Simulation summary

Formula; Space group; Functional; Volume [Å³ per atom]; measured
BiCu(PO4)2; P21/m; DFT (r2SCAN); 12.9; -
SrIrP; P213; DFT (r2SCAN); 21.2; -
KSrPO4; Pnma; DFT (r2SCAN); 14.0; volume 14.08 Å³/atom (293 K, diffraction)
Sr3GeN3; R-3; DFT (r2SCAN); 18.9; -